DFT results

According to PBEsol, tetragonal BaO2 has a lattice parameter a of 3.773 Å, a c-axis lattice parameter of 6.752 Å, a density of 5.849 g/cm³ and a mean nearest-neighbour (NN) spacing of 1.864 Å. In the lab, it shows a = 5.351 Å (tetragonal) and a density of 5.43 g/cm³ (tetragonal).
According to rVV10, InSbSe3 (space group Cm) has a lattice parameter a of 7.097 Å, a unit-cell parameter b of 4.100 Å, a c-axis lattice parameter of 9.692 Å, a density of 5.752 g/cm³, a mean nearest-neighbour (NN) spacing of 2.818 Å and a mean separation ⟨d⟩ between selenium and its 3 closest neighbors of 2.847 Å. In experiments on InSbSe3 (α, orthorhombic), the density is 6.11 g/cm³ (calculated from lattice parameters).
At the r2SCAN level, B2NP (space group P-4m2) ((110) in-plane biaxial strain of +2.4%) shows a lattice parameter a of 2.924 Å, a c-axis lattice parameter of 8.360 Å, a density of 3.095 g/cm³, a mean nearest-neighbour (NN) spacing of 1.774 Å, a smallest first-neighbour distance of boron of 1.697 Å and a longest center-to-vertex distance in the B coordination polyhedron of 1.910 Å.
According to r2SCAN, 1T-PdSe2 (space group P-3m1) (+1% uniaxial strain along [0001]) has a lattice parameter a of 3.753 Å, a c-axis lattice parameter of 5.080 Å, a density of 7.085 g/cm³, a mean nearest-neighbour (NN) spacing of 2.526 Å, a smallest first-neighbour distance of palladium of 2.526 Å and a longest center-to-vertex distance in the Pd coordination polyhedron of 2.526 Å. In experiments on unstrained PdSe2 (distorted pyrite-type orthorhombic, Pbca), the density is 6.77 g/cm³.
At the r2SCAN level, BaZnSi (space group P63/mmc) shows a lattice parameter a of 4.353 Å, a c-axis lattice parameter of 9.836 Å, a density of 4.750 g/cm³ and a mean nearest-neighbour (NN) spacing of 2.847 Å. When it is measured, a = 4.387, c = 9.683 Å (diffraction).
At the HSE06 level, Ba3GeS4O (space group R3m) shows a lattice parameter a of 9.302 Å, a c-axis lattice parameter of 10.38 Å, a density of 4.029 g/cm³ and a mean nearest-neighbour (NN) spacing of 2.399 Å. In experiments on Ba3GeS4O (orthorhombic), the density is 4.438 g/cm³ (calculated from X-ray cell).
According to r2SCAN+D3(BJ), InAl2S3 (space group C2/m) has a lattice parameter a of 16.90 Å, a unit-cell parameter b of 3.623 Å, a c-axis lattice parameter of 9.480 Å, a density of 3.109 g/cm³, a mean nearest-neighbour (NN) spacing of 2.329 Å and a ∠(a, c) of the conventional cell of 102.8 deg.
At the r2SCAN level, B3PAsSb (space group P3m1) shows a lattice parameter a of 3.442 Å, a c-axis lattice parameter of 8.459 Å, a density of 4.976 g/cm³, a mean nearest-neighbour (NN) spacing of 2.048 Å, a smallest first-neighbour distance of boron of 1.927 Å and a longest center-to-vertex distance in the B coordination polyhedron of 2.282 Å.